First-principles data

DFT-r2SCAN gives Ag<sub>2</sub>Zn<sub>2</sub>F<sub>7</sub> [Fd-3m] an atomic volume of 13 Å³/atom.

r²SCAN+rVV10 predicts that uranyl selenite (UO<sub>2</sub>(SeO<sub>3</sub>)) [P2<sub>1</sub>/m] has an atomic volume of 15 Å³/atom. In the lab, it shows a volume of 15.22 Å³/atom (diffraction).

DFT-r2SCAN predicts that BaPdAs2 [Cmcm] has an atomic volume of 24 Å³/atom.

r²SCAN+U gives Fe(TeO<sub>3</sub>)F [P2<sub>1</sub>/c] an atomic volume of 13 Å³/atom. In the lab, it shows a volume of 13.11 Å³/atom (293 K, diffraction).

DFT-r2SCAN predicts that BiCuO<sub>3</sub> [Pnma] has an atomic volume of 14 Å³/atom.

r²SCAN+U predicts that Sr<sub>4</sub>Fe<sub>3</sub>MoO<sub>12</sub> [P4/mmm] has an atomic volume of 12 Å³/atom.

DFT-r2SCAN predicts that Ba2AgF8 [Immm] has an atomic volume of 15 Å³/atom.

r²SCAN+U gives Ba<sub>3</sub>Zr<sub>2</sub>MoO<sub>9</sub> [C2/m] an atomic volume of 14 Å³/atom.